Computed values

Task: estimate the HSE06 result for Ga2MgN2 (P63/mmc).
Answer: computed Eg 2.56 eV

Q: What does HSE06 give for YNbO4 (P2/c)?
A: The computed Eg is 5.06 eV.
In experiments on YNbO4 (C2/c), the optical gap is 4.4 eV (luminescence excitation spectrum).

Task: estimate the r2SCAN result for MgPb3 (Immm).
Answer: computed Eg 0.00 eV

Task: estimate the HSE06 result for demicheleite-(I) (BiSI) (Pnma).
Answer: computed Eg 2.51 eV
Experimentally, it has a band gap of 1.56 eV (experimental value quoted from Springer Materials).

Q: What does HSE06 give for Br3CsIn (Fm-3m)?
A: The computed Eg is 1.07 eV.

Task: estimate the r2SCAN+rVV10 result for Cs7GaO24P8 (P1).
Answer: computed Eg 4.80 eV

Q: What does r2SCAN give for CaFNZn (R-3m)?
A: The computed Eg is 1.88 eV.

Q: What does HSE06 give for rock-salt tin(II) sulfide?
A: The computed Eg is 0.00 eV.
When SnS (phase not stated) is measured, the band gap is 1.1 eV (indirect, bulk).

Q: What does HSE06 give for Al3C3Y (R3m)?
A: The computed Eg is 1.25 eV.

Q: What does PBEsol give for YNb4TcOs4 (P4/mmm)?
A: The computed Eg is 0.00 eV.

Task: estimate the HSE06 result for Na3VO4 (trisodium vanadate) (Pmn21).
Answer: computed Eg 5.75 eV

Task: estimate the HSE06 result for Ac2AlO6Y (Fm-3m).
Answer: computed Eg 4.89 eV

Task: estimate the HSE06 result for Li2GeN2 (I-42d).
Answer: computed Eg 4.41 eV

Task: estimate the r2SCAN result for BaO6SrZr2 (Pmc21).
Answer: computed Eg 4.02 eV

Task: estimate the r2SCAN+rVV10 result for Br4H2Lu3 (P-3m1).
Answer: computed Eg 0.00 eV

Q: What does r2SCAN give for YCd2SbO6 (R3)?
A: The computed Eg is 2.50 eV.

Q: What does HSE06 give for Ca2I6Sn (R-3)?
A: The computed Eg is 3.76 eV.

Task: estimate the r2SCAN+rVV10 result for NdS2Tl (R-3m) (remark: 4f levels left out).
Answer: computed Eg 1.74 eV

Q: What does an optimally tuned hybrid with spin-orbit coupling give for MgZrN2 (I41/amd)?
A: The computed Eg is 1.50 eV.

Task: estimate the HSE06 result for AgRhS2 (R3m).
Answer: computed Eg 1.60 eV

Q: What does r2SCAN give for Cs2F4Sn (Cmcm)?
A: The computed Eg is 3.79 eV.

Q: What does HSE06 give for marcasite iron(II) disulfide?
A: The computed Eg is 2.24 eV.

Q: What does HSE06 give for BaTiO3 (I-43m)?
A: The computed Eg is 3.67 eV.
In the lab, BaTiO3 (P4mm) shows a band gap of 3.2 eV (undoped).

Task: estimate the HSE06 result for Zn2GaTe2Cl3 (C2).
Answer: computed Eg 3.76 eV